DFT results

Formula  Symmetry  Case  measured  Functional  Mean atomic volume [Å3/atom]
MgHg2ZnTe4  R3m, rhombohedral  -  -  HSE  33.3
AgMgPS2O2  C2, monoclinic  -  -  LAK  19.1
Zr3Si5C6Ge2  P3m1, trigonal  -  -  rev-vdW-DF2  14.3
RuCu3Al8  C222  +1.2% biaxial strain in the (010) plane  -  r²SCAN  14.9
Ba2VO3H  Immm  at 12 GPa  -  r²SCAN  13.6
RhNi3Cu4  I4/mmm, tetragonal  -  -  MACE-MPA-0 (machine-learned potential)  12.0
ordered Zr0.2Ti0.8Se2  P-3m1, trigonal  -  -  rVV10  23.1
CaFeSi2O6  C2/c  no spin  CaFeSi2O6 (C2/c): volume = 11.23 Å³/atom (100 K, diffraction)  GGA-PBEsol  10.5